alpha-NaFeO2-type KBiSe2 by DFT-LDA → ΔHf -0.8 eV/atom
3R-zirconium dichloride by r2SCAN+D4 → ΔHf -2.0 eV/atom; vs measured: ZrCl2 (phase not stated): formation enthalpy = -502 kJ/mol (298.15 K)
Ga2Sn2S5 [Pna21, no. 33] by r2SCAN0 → ΔHf -0.7 eV/atom
berthierite (FeSb2S4) [Pnma] by r2SCAN+D4 → ΔHf -0.4 eV/atom; vs measured: formation enthalpy = -256.2 kJ/mol (298.15 K, critical compilation of equilibrium and calorimetric data)
Cr2(SO4)3 [R-3] by RPBE → ΔHf -1.3 eV/atom; vs measured: formation enthalpy = -695.7 kcal/mol (298 K)
double perovskite Ba2YbTaO6 by B3LYP → ΔHf -3.4 eV/atom
Heusler Ru2TiSn [Fm-3m] by revPBE+D3 → ΔHf -0.6 eV/atom
L10 PtHg by rev-vdW-DF2 → ΔHf 0.0 eV/atom